Simulation summary

| formula | space group | system | theory | remark | result | measured |
|---|---|---|---|---|---|---|
| Sr2AlTaO6 | P4/mmm | P4/mmm-type order, 67% pairs of dissimilar atoms | DFT (r2SCAN) | - | calculated energy gap 3.1 eV | - |
| Sr3Ca3Ge10 | C2 | - | DFT (r2SCAN) | - | formation enthalpy -0.5 eV per atom | - |
| UAsTe | I4/mmm | - | SevenNet-l3i5 (machine-learned potential) | - | lowest optical-branch frequency at the BZ center (negative for an imaginary mode) 49.43 1/cm | - |
| Li2CrBr4 | C2/m | +1.6% biaxial (010) strain at constant perpendicular cell length | vdW-DF-C09 | - | largest local spin magnetic moment μ_spin 3.712 μ_B | - |
| RuCo2GeSi2 | Amm2 | +2% [001] uniaxial strain | DFT (r2SCAN) | - | volume 12 Å3/atom | - |
| CsMnBr3 | P63/mmc | - | DFT (PBEsol) | not the ground state | largest local spin magnetic moment μ_spin 4.370 μ_B; magnetocrystalline anisotropy energy (positive for an easy axis) -0.027 meV/atom; E_MCA/V (easy axis positive) -0.139 MJ/m³; element-resolved orbital moment for the most magnetic element 0.012 μ_B | ordered moment 3.5 μB (CsNiCl3 type, for Mn, 4.5 K) |
| YGa | Cmcm | - | HSE12s | - | volume 24 Å3/atom | volume 23.79 Å³/atom (diffraction) |
| V3Co | Pm-3n | +2% uniaxial strain along [110] | DFT (r2SCAN) | - | theoretical density 7.093 g/cc; mean distance to the closest neighbouring atom 2.376 Å; shortest V–neighbor distance in the first coordination shell 2.301 Å; longest V bond length in the first coordination shell 2.862 Å; average transverse strain -0.570 % | - |
| ScGaN2 | P-3m1 | - | DFT (LDA) | doubtful: it includes the strain energy of another functional's geometry | formation enthalpy -1.3 eV per atom | - |
| In3Ga3NP4As | P1 | (010) in-plane biaxial strain of -1.5% | PET-OMAD-S+D3(BJ) (machine-learned potential) | - | strain energy 4.155 meV/atom; average in-plane stress (tensile positive) -2.142 GPa | - |
| Ba2YAgO4 | P4/mmm | under an applied pressure of 10 GPa | hybrid DFT (HSE06) | - | calculated minimum direct band gap 3.054 eV | - |
| CaSnF6 | Fm-3m | - | SCAN | - | calculated minimum direct band gap 6.509 eV | - |